Simulation summary

## Al3MgBa in #119, +2% uniaxial strain along [100]
PBEsol+D3(BJ) results
volume: 23.8 Å³/atom

## Ta2Si in #140, -1.2% biaxial strain in the (110) plane
PET-OMAD-S (machine-learned potential) results
energy relative to the unstrained cell: 5.246 meV/atom
mean in-plane stress, positive in tension: -4.525 GPa

## L12 PtFe3, -1.2% biaxial strain in the (110) plane
GGA-PBEsol results
magnetic moment: 1.97 μB/atom
experiment: unstrained Fe0.75Pt0.25 (Pm-3m): saturation moment per atom = 2.15 μB

## alpha-TeO2, -3% biaxial strain in the (110) plane
r²SCAN results
strain normal to the (110) plane: 0.217 %

## SnHf2Sb3 in #115, +2.25% biaxial strain in the (100) plane, other dimensions held
AM05 results
calculated band gap: 0.00 eV

## MgGeAs2O8 in #12
r²SCAN results
lowest optical phonon at the zone centre (negative if imaginary): 152.6 cm⁻¹
mean electronic relative permittivity: 3.296
long-wavelength refractive index (mean over directions): 1.815

## YHBrI in #186, at 2 GPa
GW (G₀W₀@HSE06) results
calculated smallest direct gap: 5.104 eV

## SnCu2Te3 in #44, -1.6% biaxial strain in the (001) plane
HSE06 results
energy relative to the unstrained cell: 3.006 meV/atom
mean in-plane stress, positive in tension: -1.058 GPa

## ordered Al0.5In0.5P in #8
r2SCAN-L results
remark: doubtful: it includes the strain energy of another functional's geometry
energy of mixing from InP and AlP in the P63mc structure: 21.01 meV/atom

## Au6As2O6SeS in #146, on the lattice of Ag6As2O6SeS
MACE-MPA-0 (machine-learned potential) results
remark: without LO-TO splitting
highest zone-center phonon: 898 cm-1

## Hf3B4 in #71
r²SCAN results
volume: 11.6 Å³/atom

## Mo7Ge in #200
r²SCAN results
density of states within about 0.2 eV of the Fermi level: 0.737 states/eV per atom